Calculated properties

According to r2SCAN meta-GGA, FeCo3Ni (space group R3m) has a density of states within about 0.2 eV of the Fermi energy of 0.795 states/eV per atom, a spin polarisation of the electronic states near the Fermi level of -67.35 % and a highest spin magnetic moment among all atomic sites of 2.827 Bohr magnetons. According to DFT (PBE), MgSb2O6 (space group P-421m) has a V/N of 12.0 Å³ per atom. Experiment gives MgSb2O6 (P42/mnm) a volume of 10.97 Å³/atom (diffraction). At the PET-OMat-S (machine-learned potential) level, Ir2PtNiSi4 (space group Pm) (-3% biaxial strain in the (001) plane) shows a ΔE vs. the undeformed cell of 27.03 meV/atom and a mean in-plane stress σ∥ (positive = tensile) of -10.51 GPa. At the r2SCAN meta-GGA level, Ga2AlN3 (space group Imm2) (+2% uniaxial strain along [010]) shows a theoretical electronic band gap of 2.85 eV. Measurements on Ga2AlN3 (alloy, P63mc) find a band gap of 4.09 eV (film, photoluminescence peak). According to SevenNet-0 (machine-learned potential), ordered NiGe0.5Si0.5 (space group P21/m) (under uniaxial strain of -1% in the [010] direction) has a V/N of 12.9 Å³ per atom. At the DFT (PBEsol) level, KScZr2O6 (space group P4/mmm) (remark: doubtful) shows an electron band mass of 0.79 m₀. At the PBE+D3(BJ) level, W3ZrSe8 (space group P-6m2) shows a density of states within about 0.4 eV of the Fermi energy of 0.192 states/eV per atom. According to AM05, MoSiC2 (space group P-4m2) has a density of states within about 0.2 eV of the Fermi energy of 0.668 states/eV per atom and an average Fermi velocity of 3.940 10⁵ m/s. At the DFT (PBEsol) level, AgAlSeS (space group I212121) (-3% equibiaxial strain in (001), other strain components zero) shows a minimum optical phonon frequency ω_min at the Γ point (imaginary modes negative) of -32.42 cm^-1. According to r2SCAN meta-GGA, H2ZnSO5 (space group P-1) (-3.6% biaxial strain in the (100) plane) has an a-axis lattice constant of 5.250 Å, a lattice constant b of 4.947 Å, a length of lattice vector c of 7.218 Å, a calculated density of 3.552 g/cc, a mean nearest-neighbour distance of 1.371 Å and a shortest bond length from Zn to its first coordination sphere of 2.010 Å. As measured, unstrained H2ZnSO5 (C2/c) has a density of 3.28 g/cm³ (288 K). According to DFT (PBE), Al2AsBi (space group P3m1) has a minimum optical phonon frequency ω_min at the Γ point (imaginary modes negative) of 44.63 cm^-1. According to vdW-DF2, Mg3Ag4In (space group R-3m) (biaxially strained by +1% in the (0001) plane) has a density of states within about 0.2 eV of the Fermi energy of 0.286 states/eV per atom. At the DFT (PBE) level, ZrWSi2 (space group Pmmm) shows a theoretical electronic band gap of 0.00 eV. At the DFT (PBE) level, FeNi2 (space group Fmmm) shows an a-axis lattice constant of 3.557 Å, a lattice constant b of 3.559 Å, a length of lattice vector c of 10.58 Å, a calculated density of 8.587 g/cc and a mean nearest-neighbour distance of 2.503 Å. Experimentally, FeNi2 (awaruite, Pm-3m) has a density of 8.1 g/cm³ (natural mineral, specific gravity, minor Co, S and SiO2). According to DFT (PBEsol), lonsdaleite Si (+4.5% equibiaxial strain in (0001), other strain components zero) (remark: without LO-TO splitting) has a highest-frequency Γ mode without LO–TO splitting of 475 cm^-1. As measured, unstrained Si (4-layer polytype, P63/mmc) has a highest zone-centre phonon of 516 cm⁻¹ (powder, Raman at room temperature). At the PW91 level, ordered Hf0.5Zr0.5N (space group P4/nmm) shows a density of states within about 0.2 eV of the Fermi energy of 0.312 states/eV per atom.